First-principles data

crystal	symmetry	case	experiment	theory	remark	result
Al4NP3	P-4m2	-	-	SevenNet-l3i5+D3(BJ) (machine-learned potential)	-	energy of formation -0.67 eV per atom
ScAuSe2	R-3m	-	-	BEEF-vdW	-	volume 27.2 Å³ per atom
B<sub>4</sub>PBiSb<sub>2</sub>	R3m, No. 160	-	-	PET-OMAD-S (machine-learned potential)	-	bulk modulus 103 GPa
cobalt monosilicide	Immm, No. 71	+3.38% shear deformation between [010] and [001]	unstrained CoSi (P213): highest zone-centre phonon 420 cm⁻¹ (single crystal, infrared reflectivity)	r²SCAN	without LO-TO splitting	top optical phonon 535 cm⁻¹
Mo3AlGa2Sb3	Fmm2	-	-	HSE	-	volume 16.9 Å³ per atom
In<sub>2</sub>LaKI<sub>6</sub>	R3, No. 146	-	-	HSE	-	calculated smallest direct gap 3.266 eV
GaCu<sub>5</sub>	Cmmm, No. 65	-	-	r²SCAN	-	lattice constant a 3.658 Å; lattice constant b 10.68 Å; lattice constant c 3.662 Å; density 8.994 g/cm³; mean distance to the nearest neighbour 2.535 Å; shortest distance from Cu to its first shell of neighbours 2.516 Å
Pd<sub>3</sub>Sr<sub>2</sub>	Immm, No. 71	-	-	optB86b-vdW	doubtful: it includes the strain energy of another functional's geometry	energy of formation -0.61 eV per atom